{"formula": "FeLuO3 orthoferrite", "xc": "r²SCAN0", "ΔHf [eV/atom]": -3.00}
{"formula": "gamma'-molybdenum monocarbide", "sg": "P63/mmc", "xc": "r²SCAN+rVV10", "bulk modulus B0 [GPa]": 354}
{"formula": "marcasite-type ruthenium diantimonide", "sg": "Pnnm", "experiment": "Debye temperature 359 K (single crystal, calorimetric, specific heat)", "xc": "HSE06", "Debye temperature (ΘD) [K]": 386}
{"formula": "mullite-type Ga4Bi2O9", "experiment": "bulk modulus 102 GPa (synchrotron powder XRD in diamond anvil cell)", "xc": "revPBE", "bulk modulus B0 [GPa]": 80}
{"formula": "terbium manganite", "sg": "Pnma", "experiment": "highest zone-centre phonon 644.4 cm⁻¹ (orthorhombic perovskite, single crystal, 300 K, far-infrared reflectivity)", "xc": "PBE+U", "remark": "without LO-TO splitting", "highest optical phonon frequency at Γ [cm^-1]": 578}
{"formula": "zinc-blende InP", "sg": "F-43m", "experiment": "formation enthalpy -75 kJ/mol (298 K, thermochemical tables)", "xc": "vdW-DF-cx", "ΔHf [eV/atom]": -0.18}
{"formula": "chalcopyrite copper gallium sulfide", "sg": "I-42d", "experiment": "refractive index 2.67 (chalcopyrite), size of the birefringence 0.0057 (ne < no)", "xc": "PBEsol", "remark": "of the electrons alone, at long wavelengths", "index of refraction": 2.98, "double refraction": 0.00179}
{"formula": "tetraberyllium boride", "sg": "P4/nmm", "experiment": "volume 8.00 Å³/atom (diffraction)", "xc": "rev-vdW-DF2", "mean atomic volume [Å³ per atom]": 7.8}
{"formula": "InSb2Se4Br", "sg": "C2/m", "experiment": "band gap 1.35 eV (UV-vis diffuse reflectance)", "xc": "BEEF-vdW", "theoretical minimum direct energy gap [eV]": 1.18}
{"formula": "lacunar spinel V4AlS8", "sg": "F-43m", "xc": "BLYP", "net magnetization [μB/atom]": 0.38}
{"formula": "CrPdO2", "sg": "R-3m", "xc": "HSEsol", "elastic stiffness constant C33 [GPa]": 621, "elastic stiffness constant C44 [GPa]": 54.5, "elastic stiffness constant C66 [GPa]": 85.7}
{"formula": "KTP-type rubidium titanyl arsenate", "xc": "LDA", "theoretical band gap Eg [eV]": 3.24}
{"formula": "monoclinic tungsten trioxide", "sg": "P21/c", "experiment": "formation enthalpy -840 kJ/mol, or -2.18 eV/atom (yellow, 298 K)", "xc": "optB88-vdW", "ΔHf [eV/atom]": -2.38}
{"formula": "In3Pd2", "sg": "P-3m1", "xc": "r²SCAN+rVV10", "cohesive energy per atom [eV/atom]": 3.92}
{"formula": "inverse Heusler Fe2CoSi", "sg": "F-43m", "experiment": "saturation moment per atom 1.3 μB (polycrystal, 1.8 K, SQUID magnetometry)", "xc": "revPBE+D3", "net magnetization [μB/atom]": 1.23}
{"formula": "cubic dysprosium oxide", "experiment": "formation enthalpy -1864 kJ/mol (powder, 298 K, solution calorimetry)", "xc": "optB86b-vdW", "ΔHf [eV/atom]": -3.77}
{"formula": "spinel zinc ferrite", "sg": "Fd-3m", "experiment": "C44 75.9 GPa (single crystal, 0 K, ultrasound velocity)", "xc": "r²SCAN0", "elastic stiffness constant C33 [GPa]": 279, "elastic stiffness constant C44 [GPa]": 108, "elastic stiffness constant C66 [GPa]": 108}
{"formula": "MgCs2Ge3Se8", "sg": "P212121", "experiment": "volume 30.95 Å³/atom (293 K, diffraction)", "xc": "r²SCAN0", "mean atomic volume [Å³ per atom]": 32.6}
{"formula": "V4Ba2Te3O18", "sg": "C2/c", "xc": "MS2", "theoretical minimum direct energy gap [eV]": 3.10}
{"formula": "α-Fe2O3", "sg": "R-3c", "experiment": "bulk modulus 206.6 GPa (adiabatic)", "xc": "LDA", "bulk modulus B0 [GPa]": 306}
{"formula": "cotunnite-type lead bromide", "experiment": "formation enthalpy -278.7 kJ/mol (standard enthalpy quoted from a thermochemical table)", "xc": "r²SCANh", "ΔHf [eV/atom]": -1.08}
{"formula": "PbB4O7", "sg": "Pmn21", "experiment": "formation enthalpy -2858 kJ/mol (298 K)", "xc": "PET-OMat (a learned potential that was trained on PBE), at its own relaxed structure and not DFT's", "ΔHf [eV/atom]": -2.24}
{"formula": "wakefieldite (yttrium orthovanadate)", "case": "single point on the r2SCAN geometry", "experiment": "optical gap 4.0 eV (approximate absorption edge)", "xc": "PBE0", "theoretical minimum direct energy gap [eV]": 5.26}
{"formula": "Cr5TlSe8", "sg": "C2/m", "xc": "PBE+U", "theoretical band gap Eg [eV]": 0.07}
{"formula": "K2EuSiSe5", "sg": "P21/c", "xc": "B3LYP", "ΔHf [eV/atom]": -1.25}
{"formula": "BaMnO3", "sg": "P63mc", "case": "on the r2SCAN+U structure", "xc": "r²SCAN+U with independent particles and r²SCAN+U's gap, at 589 nm", "index of refraction": 2.47, "double refraction": 0.387}
{"formula": "W10O29", "sg": "P2/m", "xc": "PBE+U", "net magnetization [μB/atom]": 0.04}
{"formula": "cesium thiocyanate", "sg": "Pnma", "experiment": "volume 26.31 Å³/atom (diffraction)", "xc": "r²SCAN+D4", "mean atomic volume [Å³ per atom]": 26.2}
{"formula": "Tl6SI4", "sg": "P4/mnc", "experiment": "volume 36.69 Å³/atom (293 K, diffraction)", "xc": "r²SCAN+D4", "mean atomic volume [Å³ per atom]": 39.1}
{"formula": "CuSiO3·H2O dioptase", "xc": "PBE", "bulk modulus B0 [GPa]": 88}
{"formula": "Heusler FeCo2Ge", "xc": "r2SCAN", "cohesive energy per atom [eV/atom]": 4.70}
{"formula": "palladium iodate", "sg": "Pbca", "experiment": "volume 14.76 Å³/atom (293 K, diffraction)", "xc": "revPBE", "remark": "it relaxed far from the starting structure", "mean atomic volume [Å³ per atom]": 20.7}